DFT results

HSE06 run on In5AlP6 (Pm), +1.5% biaxial strain in the (010) plane finished: longest distance from In to its first shell of neighbours = 2.618 Å, strain normal to the (010) plane = -0.936 %
HSEsol run on Sc₂FeAl₄Sn₂ (I4/mmm, No. 139) finished: calculated band gap = 0.00 eV
r2SCAN run on MgMn4Se2Te3 (I-4m2), spins alternating (100) planes finished: magnetic moment = 0.00 μB/atom
WC run on Zn₂VSe₄ (I4̄, No. 82) finished: magnetic moment = 0.14 μB/atom
WC run on ZrHfSi (I4/mmm, No. 139) finished: density of states within about 0.2 eV of the Fermi level = 0.595 states/eV per atom
r2SCAN+D3(BJ) run on C₁₀H₄Cl₄N₂O₂ (C2/c, No. 15), at 4.5 GPa finished: lattice constant a = 16.99 Å, lattice constant b = 3.756 Å, lattice constant c = 16.84 Å, density = 2.232 g/cm³, mean distance to the nearest neighbour = 1.343 Å, shortest distance from C to its first shell of neighbours = 1.079 Å
HSE06+D3(BJ) run on PtTiNb₂S₈ (P3m1, No. 156), at 4.5 GPa finished: calculated band gap = 0.00 eV
PET-MAD-S 1.6 (machine-learned potential) run on K₂Au₂SnTe₄ (C222, No. 21) (remark: without LO-TO splitting) finished: highest zone-center phonon = 177 cm-1
PET-OMat-S (machine-learned potential) run on MgFe2O4 (Fd-3m) (remark: not the ground state) finished: bulk modulus = 155 GPa [expt.: bulk modulus 182 GPa (inverse spinel, powder)]
r2SCAN run on Au₃Cu (Pmmn, No. 59) finished: density of states within about 0.2 eV of the Fermi level = 0.294 states/eV per atom, shear modulus (Hill average) = 20.40 GPa, Young's modulus (Hill average) = 58.59 GPa, Poisson's ratio (Hill average) = 0.436, longitudinal speed of sound in a polycrystal = 3.271 km/s, transverse speed of sound in a polycrystal = 1.102 km/s
GFN1-xTB (tight binding) run on GeSiC (Ima2), at 6 GPa (remark: doubtful: it relaxed to a cell whose proportions differ from the given one's by over 8%) finished: volume = 13.7 Å³/atom
PBEsol run on ordered ZnS₀.₂₅Se₀.₇₅ (Pc, No. 7) finished: formation energy = -0.69 eV/atom